First-principles data

We ran DFT-r2SCAN on the (010) surface of SrSnS2 (space group P21/c) (11.7 Å film) and found that its ionization energy is 4.1 eV.
We ran PET-OMat-S (machine-learned potential) on the AlAsNiPt (100) surface (space group Pmn2₁) (5.6 Å thick layer) and found that its surface energy γ is 1.1 J m-2.
When the neutral point defect Ptᵢ in CaPt₆Zr (space group P4/mmm) (supercell of 32 atoms) is calculated with DFT-PBE (remark: doubtful), the mean density of states in a window of roughly ±0.4 eV centred on EF is 0.558 states/eV per atom.
When the neutral point defect V_N (site 3 of 8) in GeN₈Si₂Sn₃ (space group Pm) (supercell of 28 atoms) is calculated with DFT-PBE (remark: doubtful: the moment doesn't fit the electron count, so bands are partly filled on this k-mesh), the net μ_spin per cell is 0.838 μ_B and the maximum spin magnetic moment on a single atom is 0.153 μ_B.
We ran rev-vdW-DF2 on a neutral W vacancy in WMoSeTe3 (space group P3m1) (24-atom cell, from the pure elements) and found that its defect formation enthalpy ΔHf is 3.0 eV.
When the w-indium(III) nitride (112̄0) surface (7.1 Å thick layer) is calculated with PBE+rVV10L (remark: doubtful: it includes the strain energy of another functional's geometry), the surface energy γ is 1.5 J m-2.
When the neutral point defect V_Mo in MoN₅W₄ (space group P6̄m2) (40-atom cell, chemical potentials of the pure elements) is calculated with AM05 (remark: doubtful: it includes the strain energy of another functional's geometry), the defect formation enthalpy ΔHf is -0.5 eV.
We ran PBE+D3(BJ) on Fe substituting for Mo in WMoS3Se (space group P3m1) (1 in 4) and found that its ΔE_sub is 2.8 eV.
We ran DFT-PBE on the (11-20) surface of Cd2HgS2Se (space group P3m1) (6.4 Å film) and found that its ionization energy is 5.7 eV.
We ran DFT-PBEsol on the (001) surface of WMo (space group Pmmm) (15.6 Å film) and found that its vacuum work function is 4.7 eV.
We ran r2SCAN+rVV10 on a (010) slab of ferroselite (iron diselenide) (11.6 Å thick layer) (remark: doubtful) and found that its CBM depth below vacuum is 4.9 eV.
When the point defect Cu_Pt in Al₂PtRu (space group Fm3̄m) (on 1 of 8 sublattice sites) is calculated with DFT-r2SCAN, the mean density of states in a window of roughly ±0.4 eV centred on EF is 0.293 states/eV per atom.
We ran PET-OMat-S (machine-learned potential) on Ge₇Si (space group P4̄3m) and found that its speed of sound (shear waves, polycrystal) is 3.076 km s⁻¹ and its Debye temperature derived from elastic moduli is 353.1 K.
When B₄Co₄Ni₃Pt (space group Amm2) is calculated with PET-OMat-S (machine-learned potential), the E_f is -0.2 eV/atom.
When AlGaP₂ (space group P3m1) is calculated with PET-OMat-S (machine-learned potential), the average volume per atom is 21 Å³ per atom.
We ran DFT-PBE on the scheelite-type bismuth(III) arsenate (001) surface (11.9 Å thick layer) and found that its ionization energy is 7.3 eV.
When the point defect Bi_Sn in Ba₂O₆SnTi (space group Fm3̄m) (on 1 of 4 sublattice sites) is calculated with DFT-r2SCAN, the computed maximum gap around the Fermi energy is 0.881 eV and the computed HOMO-LUMO gap is 0.000 eV.
When the orthorhombic magnesium silicon nitride (100) surface (5.3 Å thick layer) is calculated with PW91, the computed E_gap is 2.3 eV. In the lab, bulk MgSiN2 (Pna21) shows a band gap of 5.6 eV (X-ray emission and absorption).
When BaCaHfO₆Sn (space group I4̄) is calculated with DFT-PBE, the frequency of the highest optical mode at Γ in the computed cell is 742.4 cm⁻¹.
When the Hf₅Te₄ (001) surface (space group I4/m) (3.8 Å thick layer) is calculated with PET-OMAD-S (machine-learned potential), the surface energy γ is 1.3 J m-2.
When the neutral point defect V_As (next to 3 Mn and 6 Pd) in AsMnPd (space group P31m) (supercell of 27 atoms) is calculated with DFT-PBE, the average outward displacement of the defect's nearest neighbors is -0.199 Å and the maximum atomic displacement in the host lattice is 0.391 Å.
When Hf substituting for Nb in TaNbC (space group P3m1) (1 in 9) is calculated with DFT-r2SCAN, the ΔE_sub is -0.2 eV.
We ran vdW-DF2 on the GeIrPtSi (100) surface (space group Pmn2₁) (7.2 Å thick layer) and found that its mean density of states in a window of roughly ±0.2 eV centred on EF is 0.496 states/eV per atom.
We ran SevenNet-0 (machine-learned potential) on BaCaO₈Pt₃ (space group R3m) and found that its speed of sound (shear waves, polycrystal) is 2.141 km s⁻¹ and its Debye temperature derived from elastic moduli is 292.8 K.
When HfS₂Se₂Sn (space group P2/m) (ε_biaxial = +0.5%, strain plane (100)) is calculated with PBE+D3(BJ), the mean density of states in a window of roughly ±0.4 eV centred on EF is 0.162 states/eV per atom.
We ran DFT-PBEsol on a (001) slab of CoRu (slab thickness of about 12 Å) and found that its a-axis length is 2.557 Å, its lattice parameter b is 9.335 Å, its mean nearest-neighbour distance is 2.390 Å and its thickness between the outermost atoms is 9.890 Å.
We ran MACE-MPA-0 (machine-learned potential) on MgNb₂O₉PbSr₂ (space group P3̄m1) (remark: doubtful: the cell and its end members may not have kept one structure) and found that its E_mix (ref. Sr₃MgNb₂O₉ and Pb₃MgNb₂O₉, both P3̄m1) is -1.537 meV atom⁻¹.
We ran DFT (LDA) on the CaF2-type cobalt disilicide (111) surface (12.4 Å thick layer) and found that its vacuum work function is 5.2 eV. When CoSi2 (Fm-3m) is measured, the work function is 4.77 eV (photoemission in ultrahigh vacuum).
We ran DFT-PBEsol on the MgO₃Zn₂ (001) surface (space group Immm) (18.0 Å thick layer) and found that its mean nearest-neighbour distance is 2.086 Å, its slab thickness d between the centres of the outermost atoms is 16.35 Å and its closest atom–atom distance is 2.014 Å.
We ran PET-OMAD-S (machine-learned potential) on the NbPS (001) surface (space group Immm) (6.0 Å thick layer) and found that its surface energy γ is 1.5 J m-2.
We ran PET-MAD-S 1.6 (machine-learned potential) on V substituting for Mo in W4Mo (space group R-3m) (1 in 7) and found that its ΔE_sub is -0.4 eV.
When Ba₂Ca₂Li₃MgZn₄ (space group Pm) is calculated with SevenNet-0 (machine-learned potential), the polycrystalline shear modulus in the Voigt-Reuss-Hill approximation is 6.98 GPa, the E_Hill is 18.87 GPa, the frequency of the highest optical mode at Γ in the computed cell is 292.8 cm⁻¹ and the E_mix (ref. BaCaMg₂Zn₂ and BaCaLi₂Zn₂, both Amm2) is -3.263 meV atom⁻¹.